Calculated properties

Calculations on zinc-blende GaP (F-43m) (+2% biaxial strain in the (110) plane, other dimensions held) with PET-OMAD-S (machine-learned potential) (remark: without LO-TO splitting) yield a highest optical phonon frequency at Γ of 333 cm^-1. Measurements on unstrained GaP (zinc blende, F-43m) find a highest zone-centre phonon of 367.3 cm⁻¹ (300 K, Raman scattering).
With PBE+D3(BJ), we obtain for Te-I (P = 8 GPa) (remark: without LO-TO splitting) a highest optical phonon frequency at Γ of 131 cm^-1. As measured, Te (P3121) at ambient pressure has a highest zone-centre phonon of 141.2 cm⁻¹ (powder, Raman).